compound & space group & case & observed & theory & remark & net spin moment [μB/atom] \\
\hline
CaCe3Se4 & Cmmm & - & - & WC & - & 0.36 \\
CoPd$_{2}$Zn & P4mm & - & - & HSE06 & - & 0.61 \\
Rb2FeF5 & P4/mmm & -1.5% uniaxial strain along [001] & - & LDA+U & - & 0.00 \\
Tl$_{2}$MnAlF$_{7}$ & Imma & - & - & r²SCAN & - & 0.00 \\
VPtSe4 & C2/m & - & - & PBEsol+SOC & - & 0.20 \\
NiAlCl$_{6}$ & C2/m & (100)-plane biaxial strain: +4.5%, cell clamped out of plane & - & HSEsol & - & 0.12 \\
Mo$_{2}$FeGaN & P4/mmm & same cell size and shape as Cr$_{2}$FeGaN & - & PBEsol+SOC & doubtful: a control may not isolate what it is meant to, or may not be quite as described & 0.26 \\
MnPt$_{7}$ & Cmmm & - & - & optPBE-vdW & - & 0.54 \\
MnRePt$_{6}$Ni & Fmm2 & - & - & r²SCAN & doubtful & 0.37 \\
D022 VPt3 & I4/mmm & - & saturation moment per atom 0.025 μB (4.2 K, high-field magnetization to 150 kOe) & r2SCAN+rVV10 & - & 0.26 \\
Li$_{5}$MnPt$_{6}$ & Immm & spins antiparallel between neighbouring (110) planes & - & r²SCAN & - & 0.00 \\
C$_{12}$H$_{11}$Cl$_{3}$CoN$_{6}$ & P-1 & pressure: 2 GPa & - & optB86b-vdW & - & 0.09 \\
vanadium(IV) telluride & R3m & pressure: 0.5 GPa & - & optPBE-vdW & - & 0.31 \\
Sr2MnO3 & C2/c & - & - & r²SCAN & not the ground state & 0.83 \\
CaMnAsH & P4/nmm & at 15 GPa & - & HSE06 & - & 0.61 \\
TlMnF$_{6}$ & R-3 & - & - & PBEsol+U & - & 0.47 \\
PdCo2Pt5Ni2 & P2/m & - & - & LDA & - & 0.68 \\
γ′-trinickel aluminide & - & -2% (001) biaxial strain & unstrained Ni3Al (Pm-3m): saturation moment per atom 0.0563 μB (magnetization measurement) & PBEsol & - & 0.15 \\
NiVO$_{4}$ & P2/c & uniaxial strain ε = -0.75% along [010] & - & PBEsol & - & 0.15 \\
GdPd$_{2}$Si$_{2}$ & I4/mmm & uniaxial strain ε = -1.5% along [001] & - & PBEsol+U & - & 1.43 \\
Ag$_{5}$Pt$_{4}$Ni & Pmmm & - & - & HSEsol & - & 0.10 \\
NaLi2MoF6 & R-3 & - & - & r²SCAN & - & 0.30 \\
Pb$_{2}$NiF$_{6}$ & P-3m1 & same cell size and shape as Ba$_{2}$NiF$_{6}$ & - & MN15 & - & 0.22 \\
manganese(II) selenide & P-3m1 & +2% (0001) biaxial strain & - & LDA (VWN) & - & 0.00 \\
Zr$_{4}$CrN$_{5}$ & R-3m & - & - & LDA & - & 0.19 \\
CaMgCo$_{4}$ & F-43m & uniaxial strain ε = +1.5% along [001] & - & N12 & - & 0.84 \\
TiMnAgTe₄ & Imma & - & - & r²SCAN & - & 0.00 \\
CeIr3B & Pm-3m & -1.6% biaxial strain in the (001) plane & - & PBEsol & - & 0.02 \\
MnPd$_{2}$ & C2/m & - & - & optPBE-vdW & - & 0.00 \\
Mn$_{2}$Co$_{3}$Au$_{3}$ & Pmmm & - & - & HISS & doubtful: it relaxed to a cell whose proportions differ from the given one's by over 8% & 1.85 \\
O3-lithium chromite & - & FM state & - & PBEsol+U & - & 0.75 \\
L12 Ni$_{3}$Fe & Pm-3m & +3% (111) biaxial strain & unstrained Ni3Fe (Cu3Au type, Pm-3m): saturation moment per atom 1.2 μB (0 K, ordered state) & rMS-RPBEl & - & 1.30 \\